Calculations on chalcopyrite BeSnAs2 with r²SCAN yield a magnetic moment per atom of 0.00 μB/atom.
Calculations on the (110) facet of Hg1 S4 Sn1 Tl2 [I-42m, #121] with r²SCAN+rVV10 yield an ionization potential (IP) of 4.48 eV.
Calculations on cadmium thiogallate (CdGa2S4) [I-4, #82] with HSE06+D3 yield a theoretical minimum vertical gap between the valence and conduction bands of 3.44 eV, a theoretical density of 4.13 g/cc and a signed distance to the hull of all other phases (positive above) of -29 meV per atom. In the lab, it shows a smallest direct gap of 3.25 eV (thiogallate, 300 K, forbidden transition, optical) and a density of 4.03 g/cm³ (defect chalcopyrite).
Calculations on sodium dihydrogen phosphide (NaPH2) [C2/c, #15] with r²SCAN+rVV10 yield a theoretical density of 1.59 g/cc, a signed distance to the hull of all other phases (positive above) of -15 meV per atom and a cohesive energy of 2.61 eV atom⁻¹.
With r²SCAN, we obtain for the (130) facet of Co4 Mn1 Th1 [Cmmm, #65] a surface energy per unit area of 1.88 J m⁻².
Calculations on Ag3 Hg2 In3 Te8 [P-4, #81] with TASK yield a theoretical E_g,dir^TASK − E_g,fund^TASK of 0.00 eV.
Calculations on thortveitite-type indium disilicate with HSE06 with spin-orbit coupling where it matters, at 300 K yield a m*_DOS,e (HSE06) of 0.39 m₀.
Calculations on brownmillerite-type dicalcium aluminate with HSE yield a volume per atom of 11.3 Å³/atom.
Calculations on Bi3 Mn1 Pd12 [P4/mmm, #123] with Meep, on r²SCAN yield an ER of the wire-grid polarizer (WGP) at 248 nm of 22.7 dB and a transmittance of the wire-grid polariser at a wavelength of 248 nm of 44 %.
With r²SCAN, we obtain for the (10-11) surface of CaCu5-type LaNi5 [P6/mmm] a surface energy per unit area of 1.93 J m⁻².
With HSE, we obtain for calcium titanate (CaTiO3) [R-3, #148] a volume per atom of 12.1 Å³/atom. As measured, CaTiO3 (Pnma) has a volume of 11.18 Å³/atom (diffraction).
Calculations on As2 Mg1 O6 [P-31m, #162] with HSE yield a theoretical minimum vertical gap between the valence and conduction bands of 5.41 eV.
Calculations on boron carbide (B4C) [Cm, #8] (temperature: 300) with Boltzmann equation in PET-MAD, on a structure that the potential relaxed and DFT didn't yield a direction-averaged lattice thermal conductivity at 300 K from the phonon BTE with a machine-learning interatomic potential of 55.45 W/m·K, an average isotopically pure lattice thermal conductivity at 300 K (BTE, machine-learning potential) of 60.92 W/m·K, a mean relative phonon linewidth at 300 K (BTE, machine-learning potential) of 0.38 %, a relative coherence contribution to the lattice thermal conductivity at 300 K (BTE, machine-learned potential) of 0.81 %, a proportion of heat-carrying phonon scattering due to 4-phonon interactions at 300 K (Peierls-Boltzmann equation, machine-learning force field) of 4.0 % and a phonon mean free path at which the normalized cumulative κ_L reaches 0.5 (BTE with an MLFF, T = 300 K) of 153.5 nm. In experiments on B4C (B4C type, R-3m), the thermal conductivity is 27 W/(m K).
With HSE, we obtain for As16 S17 [P1, #1] a theoretical bandgap energy of 2.32 eV.
With r²SCAN+rVV10, from the optical spectrum, we obtain for Zr2Nb2C3 [C2/m] a free-carrier plasma energy of 3.82 eV.
Calculations on Ga3 La1 Sr1 [Cmcm, #63] (no spin) with r²SCAN+rVV10 yield a volume per atom of 26.2 Å³/atom.